compound  space group  case  experimental value  theory  remark  result
Hf3ZrTi2N6  P-1  (001) biaxial strain, ε = -0.8%  -  DFT (PBEsol)  doubtful: it relaxed to a cell whose proportions differ from the given one's by over 8%  calculated band gap 0.00 eV
Li4TiO4  Cmcm  -  -  DFT-LDA  doubtful: the k-points may have missed a band edge, or a crossing of bands  effective mass of electrons 4.23 m0
TaReMoP3  Amm2  -  -  rVV10  -  formation energy -0.46 eV atom⁻¹
SrZn2  P6/mmm  at p = 3 GPa  SrZn2 (Imma) at ambient pressure: volume 24.28 Å³/atom (diffraction)  PET-OMat-S (machine-learned potential)  -  volume per atom 23.7 Å3/atom
rock-salt lead telluride  -  -  volume 33.60 Å³/atom (diffraction)  DFT (PBE)  -  volume per atom 35.4 Å3/atom
GeAs2S2Te2  R-3m  on the lattice of GeSb2S2Te2  -  rev-vdW-DF2  -  mean distance to the closest neighbouring atom 2.814 Å; mean distance d_avg of the 3 nearest atoms from the As site 2.834 Å
TaW3GeSi7  Cm  -  -  PET-OMAD-S (machine-learned potential)  -  volume per atom 13.8 Å3/atom
KLiTa2O6  R3  -  -  DFT (PBEsol)  -  effective mass of electrons 0.91 m0
tetragonal perovskite barium titanate  -  -  smallest direct gap 3.05 eV (tetragonal, single crystal, 298 K, from k^2 extrapolation, optical absorption edge)  DFT (PBE)  -  calculated smallest direct gap 2.269 eV
NbW3  Fm-3m  -  -  DFT (PBE)  -  bulk modulus K 272 GPa
CuNi3Sn2Bi  Cm  uniaxially strained by -1% along [001]  -  DFT (PBEsol)  -  density of states within about 0.2 eV of the Fermi energy 0.499 states/eV per atom; strain-induced change in total energy 0.400 meV/atom; uniaxial stress (tension positive) -0.948 GPa
ScVAs3I3  Pm  (001) biaxial strain, ε = -2.4%  -  PBE+D3(BJ)  -  volume per atom 26.9 Å3/atom
SnO  Pmn21  -  SnO (P4/nmm): band gap 0.7 eV  r2SCAN+SOC  -  calculated band gap 1.70 eV
Mo2SeS3  -  freestanding sheet  -  HSE06@PBE  -  electron affinity (EA) 3.75 eV
InBAsSb  Pmm2  -  -  PBE+D3  -  density of states within about 0.2 eV of the Fermi energy 0.418 states/eV per atom; mean magnitude of the group velocity on the Fermi surface 6.533 10⁵ m/s
gamma-copper(I) iodide  -  -  hole mass 1.4 m_e (from emission band temperature shift, exciton-electron collision emission)  rSCAN  -  harmonic mean of the directional hole effective masses 0.504 m0
T-lanthanum cuprate  I4/mmm  (110) biaxial strain, ε = +2.4%  -  DFT (PBEsol)  -  density of states within about 0.2 eV of the Fermi energy 0.144 states/eV per atom; strain-induced change in total energy 10.44 meV/atom; mean biaxial stress (tension positive) 5.342 GPa
SrSi2 (strontium disilicide)  P6/mmm  -  -  DFT (PBEsol)  -  density of states within about 0.2 eV of the Fermi energy 0.569 states/eV per atom; mean magnitude of the group velocity on the Fermi surface 6.196 10⁵ m/s
beta-silicon nitride  P63/m  at p = 6 GPa  -  DFT (PBEsol)  -  harmonic mean of the directional hole effective masses 0.991 m0
Sc2AlP3  P-6m2  at p = 5 GPa  -  DFT (PBEsol)  -  volume per atom 17.0 Å3/atom
Fe2Co3Ni3  Pmmm  +4.5% biaxial strain in the (001) plane, other dimensions held  -  DFT (PBE)  -  magnetization M 1.57 Bohr magnetons per atom
1T-rhodium ditelluride  P-3m1  (0001) biaxial strain, ε = -1.2%  -  DFT (PBEsol)  without LO-TO splitting  highest-frequency Γ mode without LO–TO splitting 200 cm^-1
Ge7Si5  P3m1  -  -  SCAN  -  calculated smallest direct gap 0.300 eV
InOBr (indium oxybromide)  Pmmn  +4.5% axial strain along [010] at fixed cross-section  -  PET-OMat-S+D3(BJ) (machine-learned potential)  without LO-TO splitting  highest-frequency Γ mode without LO–TO splitting 525 cm^-1